Simulation summary

compound; space group; system; method; remark; result; measured
LaYAl2In2; No. 164; lattice parameters set to LaYZn2In2 values; r2SCAN; -; "average DOS within approximately ±0.2 eV of the Fermi level 0.465 states/eV per atom; Drude plasma energy ħω_p averaged over directions 4.048 eV; ħω_p,ab 3.701 eV; unscreened plasma frequency along c 4.663 eV; ⟨ρλ⟩ (orientational average) 18.14 10⁻¹⁶ Ω m²; in-plane ρλ product 21.86 10⁻¹⁶ Ω m²"; -
Be4SO3; Amm2; -; r2SCAN; -; electron effective mass 0.50 m_e; -
Sr2SeH2; No. 139; [110], [001] shear strain component = +4.5%; r2SCAN; -; "energy relative to the unstrained structure 2.254 meV per atom; shear stress τ 0.807 GPa"; -
Gd2AsN; No. 123; -; PET-OMat-S (machine-learned potential); -; K0 89 GPa; -
Ta2Nb2Ru; No. 139; -; MACE-MPA-0 (machine-learned potential); -; lowest Γ-point phonon frequency excluding acoustic modes (imaginary reported as negative) 78.76 1/cm; -
ilmenite-type NiTiO3; -; uniaxially strained by -1.5% along [0001], zero transverse strain; B3LYP; not the ground state; net spin moment 0.4 Bohr magnetons per atom; unstrained NiTiO3 (R-3): saturation moment per atom 0.446 μB (in a saturating field, 1.5 K, pulsed-field magnetisation)
BaSrAl4O8; No. 162; -; MACE-MPA-0 (machine-learned potential); -; "elastic stiffness coefficient c44 40.92 GPa; VRH Poisson's ratio 0.283; longitudinal wave velocity of the polycrystalline aggregate 6.358 km/s; transverse wave speed cT in a polycrystalline solid 3.499 km/s; Debye temperature derived from elastic moduli 481.1 K"; -
Rb2AcBiS4; P2/m; -; HSE06; -; calculated minimum direct energy gap 2.825 eV; -
MgAgAl; No. 74; -; SevenNet-0 (machine-learned potential); -; frequency of the highest optical mode at Γ in the computed cell 420.9 1/cm; -
L21 TaNi2Ga; -; -; PBEsol; -; "average DOS within approximately ±0.2 eV of the Fermi level 0.544 states/eV per atom; mean Fermi speed 3.642 10⁵ m/s; Hill shear modulus 45.60 GPa; Hill-averaged Young's modulus 127.8 GPa; elastic stiffness coefficient c11 234.3 GPa; elastic stiffness coefficient c12 205.3 GPa"; -
Ti6CSb2; P-62m; -; PBEsol; -; volume 16 Å^3/atom; -
Rh4Ni; No. 87; -; HSE03; -; calculated energy band gap 0.0 eV; -
MgCdSeS; No. 25; -0.75% (001) biaxial strain; HSE03; without LO-TO splitting; ω_max(Γ) 276 1/cm; -
KYRuH6; No. 216; -; N12; doubtful; direction-averaged hole mass mh (harmonic mean) 5.629 m_e; -
CsCl-type CoSi; No. 221; -; RPA@PBEsol; doubtful: it includes the strain energy of another functional's geometry; E_f -0.2 eV/atom; CoSi (P213): formation enthalpy -100.4 kJ/mol, or -0.5203 eV/atom (298 K)
In2Sc3P4N; No. 8; -; r2SCAN; -; volume 19 Å^3/atom; -
Ca2Zn4S5Se; No. 156; -; PBEsol; -; direction-averaged hole mass mh (harmonic mean) 0.442 m_e; -
CdZn2S2Se; C222; +1.5% biaxial strain in the (001) plane, other dimensions held; HSE06; without LO-TO splitting; ω_max(Γ) 306 1/cm; -
PbLaAgSeTe2; No. 63; -; HISS+SOC; -; calculated energy band gap 1.4 eV; -
Sr2Al3Ge; No. 166; -; HSE06; -; calculated energy band gap 0.0 eV; -
SrAuP; No. 187; -; AM05; -; Debye temperature derived from elastic moduli 265.9 K; -
ordered LaIn0.75Ga0.25; No. 166; -; r2SCAN; -; average DOS within approximately ±0.2 eV of the Fermi level 0.486 states/eV per atom; -
Ta5Nb; No. 123; -; HSE06; -; average DOS within approximately ±0.2 eV of the Fermi level 1.185 states/eV per atom; -
InGa2NAs2; No. 8; -; r2SCAN; -; "average DOS within approximately ±0.2 eV of the Fermi level 0.042 states/eV per atom; Hill shear modulus 46.60 GPa; Hill-averaged Young's modulus 118.2 GPa; VRH Poisson's ratio 0.268; estimated Vickers hardness (empirical correlation) 7.036 GPa; longitudinal wave velocity of the polycrystalline aggregate 5.028 km/s"; -
SrSc2O4; No. 63; -; PBEsol; -; volume 12 Å^3/atom; -
La4Sb2S3; No. 164; -; r²SCAN+D3(BJ); -; direction-averaged hole mass mh (harmonic mean) 0.492 m_e; -
Ti4Pt4Sn3Si; P-43m; -; r2SCAN; -; calculated energy band gap 1.0 eV; -
Sr2MnZnO2Se2; Cm; -; N12; -; E_f -1.6 eV/atom; -
beta-Y2Si2O7; No. 12; -; PET-MAD-S 1.6 (machine-learned potential); -; volume 13 Å^3/atom; volume 12.91 Å³/atom (100 K, diffraction)
LaIr2P2; No. 139; 6 GPa; HSE06; -; calculated energy band gap 0.0 eV; -
TiWCN; No. 109; -; r²SCAN+SOC; -; E_f -0.8 eV/atom; -
AuCuIn2Te4; No. 121; -; HISS; -; "calculated minimum direct energy gap 0.808 eV; direction-averaged hole mass mh (harmonic mean) 0.167 m_e"; -